DFT results

At the DFT (r2SCAN) level, In3AlSe6 [R3] (-0.75% biaxial strain in the (0001) plane) (remark: without LO-TO splitting) shows a highest phonon wavenumber at q = 0 (without LO–TO splitting) of 259 cm-1. According to DFT-PBEsol, MgAsTe [Pmn2₁] (remark: without LO-TO splitting) has a highest phonon wavenumber at q = 0 (without LO–TO splitting) of 271 cm-1. According to DFT (r2SCAN), Pb7Ge9 [P3m1] (remark: without LO-TO splitting) has a highest phonon wavenumber at q = 0 (without LO–TO splitting) of 242 cm-1. At the DFT (r2SCAN) level, Mg₂CdZnSe₄ [Cm] (+1.6% biaxial strain in (001), no Poisson relaxation) (remark: without LO-TO splitting) shows a highest phonon wavenumber at q = 0 (without LO–TO splitting) of 286 cm-1. At the hybrid DFT (HSE06) level, Na2MoO2Se2 [C2/c] (remark: doubtful: it relaxed to a cell whose proportions differ from the given one's by over 8%; without LO-TO splitting) shows a highest phonon wavenumber at q = 0 (without LO–TO splitting) of 931 cm-1. At the r2SCAN+rVV10 level, HfMoS₃Te [P3m1] (ε_biax = -0.8% in the (0001) plane) (remark: without LO-TO splitting) shows a highest phonon wavenumber at q = 0 (without LO–TO splitting) of 394 cm-1. At the DFT-PBEsol level, Sc₂SeP [R3m] (remark: without LO-TO splitting) shows a highest phonon wavenumber at q = 0 (without LO–TO splitting) of 356 cm-1. At the PBEsol+D3(BJ) level, alpha-MgCl2 [R-3m] (remark: without LO-TO splitting) shows a highest phonon wavenumber at q = 0 (without LO–TO splitting) of 354 cm-1. According to rVV10, SbNS₂F₆ [C2/m] (at a pressure of 2 GPa) (remark: without LO-TO splitting) has a highest phonon wavenumber at q = 0 (without LO–TO splitting) of 1480 cm-1. According to r2SCAN+D3(BJ), As₄Se₃ [R3̄m] (at a pressure of 1.5 GPa) (remark: without LO-TO splitting) has a highest phonon wavenumber at q = 0 (without LO–TO splitting) of 282 cm-1. At the HSEsol level, antiperovskite Ti₃AlC (under uniaxial strain of +1.5% in the [110] direction) (remark: without LO-TO splitting) shows a highest phonon wavenumber at q = 0 (without LO–TO splitting) of 741 cm-1. At the r2SCAN+D3(BJ) level, 2H-NbS2 [P63/mmc] (+2.4% biaxial strain in the (0001) plane) (remark: without LO-TO splitting) shows a highest phonon wavenumber at q = 0 (without LO–TO splitting) of 385 cm-1. Measurements on unstrained NbS2 (3-layer polytype, R3m) find a highest zone-centre phonon of 450 cm⁻¹ (Raman spectroscopy).